r²SCAN run on CIr2SnSr2 (space group Immm) finished: volume = 23.3 Å³ per atom
r²SCAN+D4 run on lithium gallium telluride (LiGaTe2) (space group P-42c) finished: volume = 29.3 Å³ per atom
r²SCAN run on GaO4Ru (space group Cmmm) finished: volume = 10.4 Å³ per atom
r²SCAN run on GdCo2IrB2 (space group Cmmm) finished: volume = 11.7 Å³ per atom
r²SCAN run on Mo2O6W (space group P-31m) finished: volume = 10.8 Å³ per atom
r²SCAN+D4 run on niobium oxytrifluoride (NbOF3) (space group Imm2) finished: volume = 13.1 Å³ per atom
r²SCAN+rVV10 run on Te3Ti2 (space group P-3m1) finished: volume = 26.8 Å³ per atom
r²SCAN run on F3Na (space group R-3m) finished: volume = 15.2 Å³ per atom
r²SCAN run on solid hydrogen peroxide (H2O2) finished: volume = 7.6 Å³ per atom; vs measured: volume = 8.24 Å³/atom (diffraction)
r²SCAN run on CrCs3Te3 (space group P63/mcm) finished: volume = 47.0 Å³ per atom
r²SCAN+rVV10 run on NaNbS2 (space group P63/mmc) finished: volume = 17.6 Å³ per atom; vs measured: volume = 17.81 Å³/atom (diffraction)
r²SCAN+U run on CoCuF6Li (space group P42nm) finished: volume = 10.6 Å³ per atom